Simulation summary

At the vdW-DF3-opt2 level, Zr4RhIn (space group P4/mmm) shows a volume of 21 Å³/atom.

At the MACE-MPA-0 (machine-learned potential) level, B2CTe (space group I-42d) (remark: without LO-TO splitting) shows a highest phonon wavenumber at q = 0 (without LO–TO splitting) of 659 cm⁻¹.

According to SCAN+rVV10, KHClI (space group Pm) (remark: doubtful) has a reciprocal of the direction-averaged inverse hole effective mass of 1.372 m_e.

At the r2SCAN level, Be3Cd3SeTe5 (space group P3m1) shows a formation energy from the elements of -0.4 eV/atom.

According to PBEsol, Ni3PtAl4 (space group Pmmm) has a B_0 of 179 GPa.

According to r2SCAN, Pb3Zr2SnO9 (space group P3m1) has a volume of 14 Å³/atom.

According to rVV10, Zr3Sn2S5Se5 (space group P3m1) has a formation energy from the elements of -1.1 eV/atom.

According to DD-RSH-CAM, Sc3InAl2N6 (space group P-3m1) (using the Sc3GaAl2N6 cell parameters) has a calculated smallest direct gap of 3.694 eV.

At the MACE-MPA-0 (machine-learned potential) level, SnGe (space group Cm) shows a volume of 29 Å³/atom.

According to LDA, Ba2Te2SeS3 (space group Fmm2) (remark: doubtful: it includes the strain energy of another functional's geometry) has a mixing energy relative to BaTeSe2 and BaTeS2 in the P4mm structure of 7.621 meV atom⁻¹.

According to LAK, Ta2Ru3VN6 (space group P-6m2) has a density of states within about 0.4 eV of the Fermi energy of 0.715 states/eV per atom.

According to rVV10, GeBi2Se4 (space group R-3m) has a reciprocal of the direction-averaged inverse hole effective mass of 0.163 m_e, a G_Hill of 24.43 GPa, an E_Hill of 60.99 GPa, a second-order elastic constant C11 of 86.41 GPa and a second-order elastic constant C12 of 23.69 GPa.

According to EAM (force field), TiMo7 (space group P4/mmm) has a volume of 16 Å³/atom.

At the MACE-MPA-0 (machine-learned potential) level, TaIr (space group Cmcm) shows a G_Hill of 63.31 GPa, an E_Hill of 176.3 GPa, a Voigt-Reuss-Hill Poisson ratio ν_VRH of 0.392, a longitudinal sound velocity v_l (polycrystalline) of 4.337 km s⁻¹, a polycrystalline transverse sound velocity of 1.827 km s⁻¹ and a Debye temperature from elastic wave velocities of 242.4 K.

At the HSE06+D3 level, SeP2O6F2 (space group P-3) shows a calculated band gap of 5.1 eV.

At the MS0 level, MoRu3 (space group P63/mmc) shows a volume of 14 Å³/atom.

According to r2SCAN+D3(BJ), Zn3Al2S5Se (space group R3) (remark: doubtful: it includes the strain energy of another functional's geometry) has a formation energy from the elements of -1.1 eV/atom.

According to SevenNet-0 (machine-learned potential), NiSn2 (space group Fm-3m) has a formation energy from the elements of -0.2 eV/atom.

At the DD-RSH-CAM level, AsNO (space group P32) (using the PNO cell parameters) shows a calculated smallest direct gap of 5.574 eV.

According to SG4, scandium tantalate (ScTaO4) (space group Cmmm) has a reciprocal of the direction-averaged inverse hole effective mass of 2.140 m_e, a G_Hill of 94.56 GPa, an E_Hill of 245.2 GPa, a Voigt-Reuss-Hill Poisson ratio ν_VRH of 0.297 and a longitudinal sound velocity v_l (polycrystalline) of 6.947 km s⁻¹.

At the PBEsol level, NiZrF6 (space group R-3) shows a lowest ω_opt(Γ) (< 0 if imaginary) of 37.14 cm⁻¹.

At the r2SCAN level, Cs5AuO2Te (space group P4/mmm) shows a lowest ω_opt(Γ) (< 0 if imaginary) of 33.46 cm⁻¹.

According to r2SCAN, Na2AgAuSe2 (space group P-6m2) has a density of states within about 0.2 eV of the Fermi energy of 0.031 states/eV per atom.

At the HSE12s+SOC level, Zr3NbCN3 (space group Amm2) shows a calculated band gap of 0.0 eV.

At the r2SCAN level, MgCd3SeTe3 (space group P3m1) (uniaxial strain ε = -0.75% along [11-20]) (remark: without LO-TO splitting) shows a highest phonon wavenumber at q = 0 (without LO–TO splitting) of 265 cm⁻¹.

At the LDA level, CsRbYInO4 (space group P2/m) shows a direction-averaged optical dielectric constant of 4.184 and a direction-averaged n(0) of 2.046.

At the PBEsol level, Co3NiCu2Sn2 (space group Fmmm) shows a B_0 of 180 GPa.

According to MS0, CdHgSnSiBi4 (space group I-4) (remark: doubtful: it includes the strain energy of another functional's geometry) has a formation energy from the elements of 0.2 eV/atom.

According to HSE06, Al2B3N5 (space group Imm2) (under an applied pressure of 3 GPa) has a calculated band gap of 4.5 eV.

At the r2SCAN level, Sr2HgO3 (space group R-3m) (using the Ba2HgO3 cell parameters) shows an average distance from each atom to its closest neighbor of 2.363 Å and a mean distance between the strontium site and the 6 closest atoms of 2.726 Å.

In experiments on Ca2CdTeO6 (P21/c), the band gap is 3.9 eV (powder, diffuse reflectance). At the SCAN+rVV10 level, Ca2CdTeO6 (space group R3) shows a calculated band gap of 2.6 eV.

At the PBEsol level, Hf2TaVC4 (space group I4/mmm) shows a second-order elastic constant C33 of 581.6 GPa, a second-order elastic constant C44 of 181.3 GPa, a Voigt-Reuss-Hill Poisson ratio ν_VRH of 0.208, a longitudinal sound velocity v_l (polycrystalline) of 6.787 km s⁻¹, a polycrystalline transverse sound velocity of 4.119 km s⁻¹ and a Debye temperature from elastic wave velocities of 607.8 K.